First-principles data

According to PBE, TiY₂O₅ (Cmcm) has a cell parameter a of 4.072 Å, a unit cell dimension b of 11.06 Å, a c-axis lattice parameter of 10.51 Å, a D_calc of 4.293 g/cm3 and a mean nearest-neighbour distance of 2.041 Å.

According to PBEsol, copper silver sulfide (AgCuS) (Cmcm) (+1.5% biaxial strain in the (100) plane) has a cell parameter a of 3.845 Å, a unit cell dimension b of 6.815 Å, a c-axis lattice parameter of 8.168 Å, a D_calc of 6.315 g/cm3, a mean nearest-neighbour distance of 2.301 Å and a shortest bond length from Ag to its first coordination sphere of 2.416 Å. When AgCuS (Cmcm) is measured, a = 4.06, b = 6.66, c = 7.99 Å (diffraction, on the paper's own axes). When unstrained AgCuS (stromeyerite, Cmcm) is measured, the density is 6.26 g/cm³ (from X-ray cell).

According to PBE+U, Ni₂Y₂BaO₇ (I4/mmm) has a cell parameter a of 3.864 Å and a c-axis lattice parameter of 19.76 Å.

At the PBEsol level, Zn3Al2Ge3N8 (Cmm2) shows a cell parameter a of 6.367 Å, a unit cell dimension b of 6.371 Å, a c-axis lattice parameter of 8.907 Å, a D_calc of 5.332 g/cm3, a mean nearest-neighbour distance of 1.857 Å and a shortest bond length from Al to its first coordination sphere of 1.794 Å.

According to PBEsol, Al₆P₅N (P31m) (-1.2% biaxial strain in the (0001) plane) has a cell parameter a of 6.376 Å, a c-axis lattice parameter of 6.131 Å, a D_calc of 2.545 g/cm3, a mean nearest-neighbour distance of 2.161 Å, a shortest bond length from N to its first coordination sphere of 1.928 Å and a maximum first-shell N–neighbour separation r_max of 1.939 Å.

According to PBE, Au₂Cs₂I₃Cl₃ (Fmm2) (-1.2% uniaxial strain along [001]) has a cell parameter a of 11.53 Å, a unit cell dimension b of 12.30 Å, a c-axis lattice parameter of 11.20 Å, a D_calc of 4.798 g/cm3, a mean nearest-neighbour distance of 2.797 Å and a shortest bond length from Au to its first coordination sphere of 2.334 Å.

At the PBEsol level, AlScLa₂O₆ (Fm-3m) shows a cell parameter a of 7.782 Å, a D_calc of 6.282 g/cm3 and a mean nearest-neighbour distance of 2.062 Å.

At the PBE level, Li2SrNb2O7 (I4/mmm) (-2% biaxial strain in the (001) plane) shows a cell parameter a of 3.900 Å, a c-axis lattice parameter of 18.85 Å, a D_calc of 4.627 g/cm3, a mean nearest-neighbour distance of 2.037 Å, a shortest bond length from Nb to its first coordination sphere of 1.892 Å and a maximum first-shell Nb–neighbour separation r_max of 2.157 Å. When unstrained Li2SrNb2O7 (I4/mmm) is measured, a = 3.958, c = 18.011 Å (diffraction).

According to PBEsol, hydrophilite (calcium dichloride) (+1% biaxial strain in the (100) plane) has a cell parameter a of 6.103 Å, a unit cell dimension b of 6.466 Å, a c-axis lattice parameter of 4.167 Å, a D_calc of 2.242 g/cm3, a mean nearest-neighbour distance of 2.724 Å and a shortest bond length from Cl to its first coordination sphere of 2.724 Å. Experiment gives CaCl2 (Pnnm) a = 6.261, b = 6.429, c = 4.167 Å (298 K, X-ray powder diffraction, on the paper's own axes). Experiment gives unstrained CaCl2 (hydrophilite, Pnnm) a density of 2.152 g/cm³ (given as specific gravity).

According to PBE, Al₂GeSiO₇ (Cm) (+0.5% biaxial strain in the (001) plane) has a cell parameter a of 6.463 Å, a unit cell dimension b of 7.929 Å, a c-axis lattice parameter of 4.955 Å, a D_calc of 3.712 g/cm3, a mean nearest-neighbour distance of 1.714 Å and a shortest bond length from Si to its first coordination sphere of 1.599 Å.

According to PBEsol, Zn₂Mg₂SeTe₃ (Pm) (+1% biaxial strain in the (001) plane) has a cell parameter a of 7.543 Å, a unit cell dimension b of 4.369 Å, a c-axis lattice parameter of 7.546 Å, a D_calc of 4.537 g/cm3, a mean nearest-neighbour distance of 2.614 Å and a shortest bond length from Se to its first coordination sphere of 2.533 Å.

According to PBE, Ni₇IrGe₂Si₆ (Pm) (+1% biaxial strain in the (001) plane) has a cell parameter a of 5.331 Å, a unit cell dimension b of 3.431 Å, a c-axis lattice parameter of 11.41 Å, a D_calc of 7.292 g/cm3, a mean nearest-neighbour distance of 2.325 Å and a shortest bond length from Ni to its first coordination sphere of 2.276 Å.

At the LDA level, a sheet of NbBiSe₄ (-1.5% uniaxial strain in its plane, at right angles to a shortest lattice vector) shows a cell parameter a of 3.705 Å, a unit cell dimension b of 6.753 Å, a mean nearest-neighbour distance of 2.606 Å, a thickness excluding van der Waals radii of 3.211 Å, a shortest bond length from Bi to its first coordination sphere of 2.819 Å and a maximum first-shell Bi–neighbour separation r_max of 2.826 Å.

According to PBEsol, manganese monotelluride (MnTe) (P6₃/mmc) has a cell parameter a of 3.971 Å, a D_calc of 7.173 g/cm3, a mean nearest-neighbour distance of 2.766 Å and a shortest bond length from Mn to its first coordination sphere of 2.766 Å. In the lab, it shows a = 4.12, c = 6.69 Å (NiAs type). In the lab, MnTe (hexagonal, P63/mmc) shows a density of 6 g/cm³ (298 K).

At the PBEsol level, Co₆MoW (P-6m2) (at 2.5 GPa) shows a cell parameter a of 5.026 Å, a c-axis lattice parameter of 4.024 Å, a D_calc of 11.95 g/cm3, a mean nearest-neighbour distance of 2.454 Å, a shortest bond length from W to its first coordination sphere of 2.509 Å and a maximum first-shell W–neighbour separation r_max of 2.513 Å.

At the PBEsol level, Ni₃Pt₃Ge₂Si (Pm) (-3% biaxial strain in the (001) plane) shows a cell parameter a of 6.052 Å, a unit cell dimension b of 3.369 Å, a c-axis lattice parameter of 6.437 Å, a D_calc of 13.29 g/cm3, a mean nearest-neighbour distance of 2.339 Å and a shortest bond length from Ge to its first coordination sphere of 2.290 Å.